Computed values

| Crystal | Space group | System | observed | Method | Result |
|---|---|---|---|---|---|
| Mg16ScAl12 | I-43m, no. 217 | - | - | DFT-LDA | DOS near E_F (about ±0.4 eV) 0.376 states/eV per atom |
| InGa2Al3N6 | Cm, no. 8 | - | - | DFT-LDA | electron band mass 0.24 mₑ |
| Ca6AuMg | C2/m | (100) surface, 11.8 Å film | - | SevenNet-l3i5 (machine-learned potential) | surface energy per unit area 0.17 J/m^2 |
| Mg2ZnO3 | Immm, no. 71 | Cl_O center (site 1 of 2), 1 in 15 | - | SevenNet-0+D3(BJ) (machine-learned potential) | ΔE_sub 4.44 eV |
| CoCuAl2 | P4/mmm, no. 123 | (110) surface, 8.2 Å film | - | GGA-PBE | surface energy per unit area 1.55 J/m^2 |
| Cd2HgS2Se | Cm | - | - | Stillinger-Weber (force field) | softest optical mode frequency at q = 0 (negative if unstable) 79.78 cm^-1 |
| SrAg2 | Imma, no. 74 | - | volume 25.57 Å³/atom (diffraction) | GGA-PBEsol | atomic volume 24.5 A^3/atom |
| In6Al5GaP10As2 | P1 | - | - | SCAN | electron band mass 0.13 mₑ |